First-principles data

Within DFT-r2SCAN, a neutral arsenic-site vacancy in La₂AsTe (R-3m, #166) (28-atom host supercell) is found to have an average outward breathing displacement of the defect's nearest neighbours of 0.080 Å and a maximum host-atom displacement Δr_max of 0.081 Å.
a (100)-oriented URu₂Si₂ surface (I4/mmm, #139) (t_film = 8.2 Å) was studied in DFT-r2SCAN (remark: not the ground state), where its D(E) averaged from about 0.2 eV below to about 0.2 eV above EF equals 0.702 states/eV per atom, its spin polarisation near the Fermi level equals 23.24 % and its highest spin magnetic moment among all atomic sites equals 2.515 μ_B.
Within DFT-HSE06, the (100) surface of Mg2ZnN2 (C2/m) (9.3 Å film) is found to have a calculated VBM–CBM gap of 1.94 eV.
A hafnium-for-titanium substitution in ZrTiMoIr (F-43m, #216) (1/8 substitution) was studied in DFT-PBEsol, where its substitution energy E_sub equals 0.08 eV.
BaP2O4H4 (Ccce) was studied in r2SCAN+D3(BJ), where its length of lattice vector a equals 6.271 Å, its b equals 15.04 Å and its unit-cell edge length c equals 6.135 Å. When it is measured, a = 6.239, b = 15.584, c = 6.173 Å (296 K, diffraction, on the paper's own axes).
CoPt₄Pd (P4/mmm, #123) was studied in DFT-PBEsol (remark: without LO-TO splitting), where its highest optical phonon frequency at Γ equals 250 cm-1.
Within DFT-r2SCAN, a (001)-oriented ZrTa₅Mo₆ surface (Immm, #71) (t_film = 13.6 Å) is found to have a D(E) averaged from about 0.2 eV below to about 0.2 eV above EF of 0.885 states/eV per atom.
MgAg2SiS4 (I-42m) was studied in DFT-PBEsol, where its calculated VBM–CBM gap equals 1.45 eV.